Calculated properties

| Compound | Space group | Case | Theory | Remark | Result | experiment |
|---|---|---|---|---|---|---|
| B3AlN2As2 | Pm | - | PET-MAD-S 1.6 (machine-learned potential) | without LO-TO splitting | highest-frequency Γ mode without LO–TO splitting 891 cm⁻¹ | - |
| MgCdCo2Te4 | I-4m2 | - | DFT (r2SCAN) | - | ρ_calc 6.779 g/cm^3; average nearest-neighbour interatomic distance 2.673 Å; cell parameter a 5.724 Å; lattice constant c 11.44 Å; average Co-site bond length (6 nearest neighbors) 2.784 Å | - |
| Ca2Zn5Al2 | P4/mmm | - | DFT (r2SCAN) | - | ρ_calc 4.333 g/cm^3; average nearest-neighbour interatomic distance 2.720 Å; cell parameter a 4.402 Å; lattice constant c 9.116 Å; average distance from the Zn site to the atoms in its nearest-neighbour shell 2.861 Å | - |
| cubic double perovskite strontium aluminum tantalate | - | +2% uniaxial strain along [110], other dimensions held | DFT (r2SCAN) | - | median energy of optical transitions 9.559 eV; E(ε) − E(0) 4.726 meV atom⁻¹; uniaxial stress (+ tensile, − compressive) 6.675 GPa | - |
| CaRu2BGe2 | P4/mmm | - | DFT (r2SCAN) | - | mean atomic volume 15.8 Å³/atom | - |
| Ti3PO2 | P-3m1 | - | DFT (r2SCAN) | - | enthalpy of formation -1.96 eV per atom | - |
| Hf2SnGeO8 | Pmmm | - | WC | doubtful: it includes the strain energy of another functional's geometry | energy relative to the Immm ordering 13.31 meV atom⁻¹ | - |
| CsICl6 | R-3 | - | PET-MAD-S 1.6 (machine-learned potential) | - | stiffness matrix element C44 4.98 GPa; Hill-averaged Poisson ratio 0.255; longitudinal sound speed in the polycrystalline material 2.354 km s⁻¹; transverse sound velocity v_t of the polycrystalline aggregate 1.349 km s⁻¹; θ_D^el 140.3 K | - |
| Ni2Si | Pnma | -1.5% biaxial strain in the (100) plane | hybrid DFT (HSE06) | - | calculated band gap E_g 0.00 eV | unstrained Ni2Si (Pnma): band gap 0 eV (metallic, no gap) |
| Al2Au2Sn | P3m1 | - | MACE-MPA-0 (machine-learned potential) | without LO-TO splitting | highest-frequency Γ mode without LO–TO splitting 255 cm⁻¹ | - |
| CaNi2Sb2 | C2/m | - | hybrid DFT (HSE06) | - | density of electronic states g(E) within roughly 0.2 eV on either side of the Fermi level 0.350 states/eV per atom | - |
| MgB2GeO6 | R-3 | +4.5% shear strain between [1-100] and [0001] | TM | - | m_e* 1.06 m_0 | - |
| TaAu6Sb | P4/mmm | - | MACE-MPA-0 (machine-learned potential) | - | enthalpy of formation 0.09 eV per atom | - |
| zirconium germanate (ZrGeO4) | P4/nbm | - | DFT-PBEsol | - | mean atomic volume 10.3 Å³/atom | ZrGeO4 (I41/a): volume 10.41 Å³/atom (diffraction) |
| VPtSe3Te | C2/m | - | hybrid DFT (HSE06) | - | total magnetic moment per atom 0.25 μB per atom | - |
| FeIr3 | Pm-3m | -1.6% uniaxial strain along [001] | DFT-PBEsol | - | mean atomic volume 13.3 Å³/atom | - |
| AsS | Cmc21 | at 4.5 GPa | HSE06+D3(BJ) | - | calculated band gap E_g 0.00 eV | AsS (realgar, P21/c) at ambient pressure: band gap 2.5 eV |
| Sn2Cd6Se6TeS | Imm2 | - | DFT (r2SCAN) | - | density of electronic states g(E) within roughly 0.4 eV on either side of the Fermi level 0.132 states/eV per atom | - |
| Fe7Co | Fm-3m | - | hybrid DFT (HSE06) | - | enthalpy of formation 0.04 eV per atom | - |
| Hf4B3C | Pm-3m | - | DFT (r2SCAN) | doubtful: two programs disagree under PBEsol | imaginary part of the refractive index at 589 nm 2.756 | - |
| La2FeCdO6 | R-3 | - | PET-OMat-S (machine-learned potential) | - | wavenumber of the lowest-lying optical phonon at the Brillouin zone centre (negative if imaginary) 93.73 cm⁻¹ | - |
| Li2WF6 | P312 | - | MACE-MPA-0 (machine-learned potential) | doubtful: it relaxed to a cell whose proportions differ from the given one's by over 8% | wavenumber of the lowest-lying optical phonon at the Brillouin zone centre (negative if imaginary) 117.0 cm⁻¹ | - |
| Au7Ni | I4/mmm | - | DFT-PBEsol | - | wavenumber of the lowest-lying optical phonon at the Brillouin zone centre (negative if imaginary) 60.81 cm⁻¹ | - |
| HfMnRhNi | F-43m | - | DFT (r2SCAN) | - | total magnetic moment per atom 1.23 μB per atom | - |